Computed values

Mn2Ni3Si3 in No. 62
functional: DFT-r2SCAN
remark: the magnetic order is undecided
highest magnetic moment on any atom: 3.15 Bohr magnetons
magnetisation μ_0M: 0.00 T
magnitude of the spin polarisation of the Fermi-level density of states: 0.00 %
energetic preference for ferromagnetism over the lowest-lying alternative ordering: -4 meV per magnetic atom

Sc9B in No. 164
functional: DFT-r2SCAN
remark: the magnetic order is undecided
highest magnetic moment on any atom: 0.56 Bohr magnetons
magnetisation μ_0M: 0.28 T
magnitude of the spin polarisation of the Fermi-level density of states: 13 %
energetic preference for ferromagnetism over the lowest-lying alternative ordering: 1 meV per magnetic atom

Fe2PdSn in F-43m
functional: DFT-r2SCAN
highest magnetic moment on any atom: 3.10 Bohr magnetons
magnetisation μ_0M: 1.09 T
magnitude of the spin polarisation of the Fermi-level density of states: 17 %
energetic preference for ferromagnetism over the lowest-lying alternative ordering: 54 meV per magnetic atom

Co3O2(TeO3) in No. 1
functional: r2SCAN+U+rVV10
highest magnetic moment on any atom: 2.62 Bohr magnetons
magnetisation μ_0M: 0.09 T
magnitude of the spin polarisation of the Fermi-level density of states: 35 %
energetic preference for ferromagnetism over the lowest-lying alternative ordering: -37 meV per magnetic atom

MoMn in No. 227
functional: DFT-PBEsol
highest magnetic moment on any atom: 1.75 Bohr magnetons
magnetisation μ_0M: 0.00 T
magnitude of the spin polarisation of the Fermi-level density of states: 0.00 %
energetic preference for ferromagnetism over the lowest-lying alternative ordering: -26 meV per magnetic atom

FePtSi2 in No. 14
functional: DFT-r2SCAN
highest magnetic moment on any atom: 1.34 Bohr magnetons
magnetisation μ_0M: 0.00 T
magnitude of the spin polarisation of the Fermi-level density of states: 0.00 %
energetic preference for ferromagnetism over the lowest-lying alternative ordering: -77.2 meV per magnetic atom

ScTi3Sb4 in No. 194
functional: r2SCAN+rVV10
remark: the magnetic order is undecided
highest magnetic moment on any atom: 0.26 Bohr magnetons
magnetisation μ_0M: 0.00 T
magnitude of the spin polarisation of the Fermi-level density of states: 0.00 %
energetic preference for ferromagnetism over the lowest-lying alternative ordering: -2 meV per magnetic atom

ScCrF5 in No. 15
functional: r2SCAN+U
remark: the magnetic order is undecided
highest magnetic moment on any atom: 3.06 Bohr magnetons

V2(CN2)N2 in C2/m
functional: DFT-r2SCAN
highest magnetic moment on any atom: 0.68 Bohr magnetons
magnetisation μ_0M: 0.00 T
energetic preference for ferromagnetism over the lowest-lying alternative ordering: -25 meV per magnetic atom

AlRuVO5 in No. 14
functional: r2SCAN+U
highest magnetic moment on any atom: 0.79 Bohr magnetons
magnetisation μ_0M: 0.00 T
magnitude of the spin polarisation of the Fermi-level density of states: 100 %

LiNi3O6 in No. 12
functional: r2SCAN+U+rVV10
remark: the magnetic order is undecided
highest magnetic moment on any atom: 0.93 Bohr magnetons
magnetisation μ_0M: 0.00 T
energetic preference for ferromagnetism over the lowest-lying alternative ordering: 0.0 meV per magnetic atom

FeBeSi2 in I-4m2
functional: DFT-r2SCAN
highest magnetic moment on any atom: 1.89 Bohr magnetons
magnetisation μ_0M: 0.00 T
magnitude of the spin polarisation of the Fermi-level density of states: 0.00 %
energetic preference for ferromagnetism over the lowest-lying alternative ordering: -127.1 meV per magnetic atom

FeNi4Ga6 in Immm
functional: DFT-r2SCAN
highest magnetic moment on any atom: 1.86 Bohr magnetons
magnetisation μ_0M: 0.00 T
magnitude of the spin polarisation of the Fermi-level density of states: 0.00 %
energetic preference for ferromagnetism over the lowest-lying alternative ordering: -82 meV per magnetic atom

Ni3Pd5Te in Amm2
functional: DFT-r2SCAN
highest magnetic moment on any atom: 1.03 Bohr magnetons
magnetisation μ_0M: 0.00 T
magnitude of the spin polarisation of the Fermi-level density of states: 0.00 %
energetic preference for ferromagnetism over the lowest-lying alternative ordering: -5 meV per magnetic atom

Ba3FeWN5 in P-1
functional: DFT-r2SCAN
highest magnetic moment on any atom: 1.79 Bohr magnetons
magnetisation μ_0M: 0.00 T
energetic preference for ferromagnetism over the lowest-lying alternative ordering: -270 meV per magnetic atom

GdRuO4 in No. 2
functional: DFT-r2SCAN
highest magnetic moment on any atom: 6.86 Bohr magnetons
magnetisation μ_0M: 0.55 T
energetic preference for ferromagnetism over the lowest-lying alternative ordering: -75 meV per magnetic atom

Y2Cr3Sn5 in No. 123
functional: DFT-r2SCAN
remark: the magnetic order is undecided
highest magnetic moment on any atom: 3.75 Bohr magnetons
magnetisation μ_0M: 0.25 T
magnitude of the spin polarisation of the Fermi-level density of states: 13 %
energetic preference for ferromagnetism over the lowest-lying alternative ordering: -408 meV per magnetic atom

Cu2RhTiO6 in No. 34
functional: DFT-r2SCAN
remark: the magnetic order is undecided
highest magnetic moment on any atom: 0.09 Bohr magnetons
magnetisation μ_0M: 0.00 T
energetic preference for ferromagnetism over the lowest-lying alternative ordering: 0.0 meV per magnetic atom

FePd2 in No. 139
functional: DFT-r2SCAN
highest magnetic moment on any atom: 3.35 Bohr magnetons
magnetisation μ_0M: 1.07 T
magnitude of the spin polarisation of the Fermi-level density of states: 59 %
energetic preference for ferromagnetism over the lowest-lying alternative ordering: 28 meV per magnetic atom

MnTiTe2 in P63/mmc
functional: r2SCAN+rVV10
highest magnetic moment on any atom: 4.30 Bohr magnetons
magnetisation μ_0M: 0.00 T
energetic preference for ferromagnetism over the lowest-lying alternative ordering: -71.9 meV per magnetic atom

Mg2Sc2Ti5V6N15 in No. 12
functional: DFT-r2SCAN
highest magnetic moment on any atom: 1.37 Bohr magnetons
magnetisation μ_0M: 0.00 T
magnitude of the spin polarisation of the Fermi-level density of states: 0.00 %
energetic preference for ferromagnetism over the lowest-lying alternative ordering: -179 meV per magnetic atom

orthorhombic perovskite GdRuO3
functional: DFT-r2SCAN
remark: the magnetic order is undecided
highest magnetic moment on any atom: 6.84 Bohr magnetons
magnetisation μ_0M: 0.00 T
energetic preference for ferromagnetism over the lowest-lying alternative ordering: -9 meV per magnetic atom

ZnFeAuSe3 in Pmn21
functional: r2SCAN+rVV10
remark: the magnetic order is undecided
highest magnetic moment on any atom: 3.20 Bohr magnetons
magnetisation μ_0M: 0.00 T
magnitude of the spin polarisation of the Fermi-level density of states: 3 %
energetic preference for ferromagnetism over the lowest-lying alternative ordering: -179.7 meV per magnetic atom

MnFeAl2 in No. 139
functional: DFT-PBEsol
remark: the magnetic order is undecided
highest magnetic moment on any atom: 2.07 Bohr magnetons
magnetisation μ_0M: 0.00 T
magnitude of the spin polarisation of the Fermi-level density of states: 0.00 %
energetic preference for ferromagnetism over the lowest-lying alternative ordering: -1 meV per magnetic atom
experiment: MnFeAl2 (alloy, Pm-3m): saturation moment per atom = 0.44 μB (2 K, SQUID)

LaFeGeO5 in C2/c
functional: DFT-r2SCAN
highest magnetic moment on any atom: 3.75 Bohr magnetons
magnetisation μ_0M: 0.00 T
energetic preference for ferromagnetism over the lowest-lying alternative ordering: -171 meV per magnetic atom

Co2B6O9ClF2(NO3) in No. 143
functional: r2SCAN+U+rVV10
remark: the magnetic order is undecided
highest magnetic moment on any atom: 2.65 Bohr magnetons
magnetisation μ_0M: 0.28 T
energetic preference for ferromagnetism over the lowest-lying alternative ordering: 0.0 meV per magnetic atom

Ni2Sc2O5 in No. 55
functional: r2SCAN+U
remark: the magnetic order is undecided
highest magnetic moment on any atom: 1.69 Bohr magnetons
magnetisation μ_0M: 0.25 T
energetic preference for ferromagnetism over the lowest-lying alternative ordering: -3 meV per magnetic atom

Sc2Re in P-3m1
functional: DFT-r2SCAN
remark: the magnetic order is undecided
highest magnetic moment on any atom: 0.32 Bohr magnetons
magnetisation μ_0M: 0.00 T
magnitude of the spin polarisation of the Fermi-level density of states: 0.00 %
energetic preference for ferromagnetism over the lowest-lying alternative ordering: -2 meV per magnetic atom

FeScAlCrTe6 in No. 11
functional: r2SCAN+rVV10
highest magnetic moment on any atom: 3.38 Bohr magnetons
magnetisation μ_0M: 0.00 T
energetic preference for ferromagnetism over the lowest-lying alternative ordering: -131 meV per magnetic atom

ScOsO4 in I41md
functional: DFT-r2SCAN
highest magnetic moment on any atom: 1.16 Bohr magnetons
magnetisation μ_0M: 0.00 T
energetic preference for ferromagnetism over the lowest-lying alternative ordering: -216 meV per magnetic atom

TiTa2Mn in No. 216
functional: DFT-r2SCAN
highest magnetic moment on any atom: 3.18 Bohr magnetons
magnetisation μ_0M: 0.00 T
magnitude of the spin polarisation of the Fermi-level density of states: 0.00 %
energetic preference for ferromagnetism over the lowest-lying alternative ordering: -145 meV per magnetic atom

Pb2MnSi2O7Br in No. 100
functional: DFT-HSE06
highest magnetic moment on any atom: 3.25 Bohr magnetons
magnetisation μ_0M: 0.00 T
energetic preference for ferromagnetism over the lowest-lying alternative ordering: -45 meV per magnetic atom